DFT results

SbTaSe4 (Cm, no. 8), 2D slab, thickness of 2 layers | DFT-LDA | DOS within ~0.2 eV of EF: 0.304 states/eV per atom
ordered Mg0.2Zn0.8O (C2/m, no. 12) | r²SCAN | calculated E_gap: 2.09 eV; vs experimental value: Mg0.2Zn0.8O (alloy, wurtzite, P63mc): optical gap 3.75 eV (film, 300 K, nominal composition, Mg fraction 0.1725 by EDX, Tauc plot of absorption)
alpha-cristobalite SiO2 (P43212), (001) surface, 8.8 Å film | HSE | calculated minimum direct energy gap: 5.340 eV; vs experimental value: bulk SiO2 (P42/mnm): optical gap 8.75 eV (single crystal, 290 K, optical absorption threshold)
WMoS3Te (P-6m2, no. 187), point defect As_S (site 1 of 3), 1 in every 18 substituted | PBE+D3(BJ) | substitution energy: 1.71 eV
Ge2HfN4 (Cc), C substituting for N (site 4 of 4), 1 in 16 | r2SCAN+rVV10 (remark: doubtful: it includes the strain energy of another functional's geometry) | substitution energy: 2.45 eV
CsCl-type TiCo, (110) face, d_slab = 8.4 Å | vdW-DF | work function: 3.66 eV
InP, (110) face, d_slab = 12.5 Å | HSEsol | ionization energy: 5.66 eV; vs experimental value: ionisation energy 5.69 eV ((110) face, photoelectric threshold)
K2TaNbO6 (P4/mmm, no. 123), point defect Li_i⁰, 30-atom simulation cell, with respect to the elemental phases | SevenNet-0 (machine-learned potential) | formation energy E_f: -0.21 eV
ordered Hf0.5Zr0.5O2 (P2_1, no. 4), (001) face, d_slab = 10.5 Å | r²SCAN | electron affinity (EA): 1.19 eV
Sb4Se3Te3 (C2/m) | GGA-PBEsol | shortest interatomic contact: 2.792 Å
high-temperature clinoenstatite (MgSiO3), (001) face, d_slab = 9.9 Å | rigid-ion Morse (force field) | surface energy σ: 1.55 J m⁻²
GaAlN2, (100) film, about 10 Å thick ({11-20} on the underlying hexagonal axes) | HSE06@PBE | electron affinity (EA): 3.18 eV
SnSi2Ge3 (Pmn2_1, no. 31) | GGA-PBE | Voigt–Reuss–Hill shear modulus: 45.77 GPa | Young's modulus (Voigt–Reuss–Hill average): 110.4 GPa | Poisson's ratio νH in the Hill approximation: 0.206 | calculated Vickers hardness (empirical relation): 6.912 GPa | longitudinal wave speed cL in a polycrystal: 5.267 km/s
ordered InAs0.5Sb0.5 (R-3m, no. 166), (11-20) face, d_slab = 4.1 Å | GGA-PBE | work function: 4.69 eV
PdCu5 (C2/m), (100) surface, 19.0 Å film | GGA-PBEsol (remark: doubtful: it includes the strain energy of another functional's geometry) | surface energy σ: 1.75 J m⁻²
antifluorite Rb2Se, (110) face, d_slab = 5.7 Å | r2SCAN+D3(BJ)-ATM | surface energy σ: 0.27 J m⁻²